Calculated properties

[PET-OMat-S (machine-learned potential)] BaTiO3 (Amm2) (remark: without LO-TO splitting): highest Γ-point phonon frequency = 557 cm-1; vs experiment: highest zone-centre phonon 532 cm⁻¹ (Raman scattering)
[DFT (PBEsol)] NbO6Sr2Ti (P4/mmm, No. 123), at 8 GPa: lattice parameter along the a axis = 3.908 angstrom, lattice parameter c = 7.812 angstrom, D_calc = 5.734 g/cc, average nearest-neighbor distance ⟨d_NN⟩ = 2.092 angstrom, minimum distance from O to its nearest neighbors = 1.933 angstrom, longest center-to-vertex distance in the O coordination polyhedron = 1.973 angstrom
[DFT (PBE)] ScGaN2 (P3m1): volume per atom = 13 Å³/atom
[MS2] MoRu11 (Pmm2, No. 25), ε_[100] = +1%, uniaxial: calculated energy gap = 0.0 eV
[WC] MnCoTe2 (Pmma), -3% biaxial strain in the (001) plane: net spin moment = 0.5 Bohr magnetons per atom
[DFT (PBEsol)] AuMn2O4Ti (Pmmm, No. 47): net spin moment = 1.2 Bohr magnetons per atom
[DFT (PBEsol)] O6Pb2SnTi (Imm2, No. 44): volume per atom = 13 Å³/atom
[revTPSS] IrO8RuTi2 (Cmm2, No. 35): net spin moment = 0.1 Bohr magnetons per atom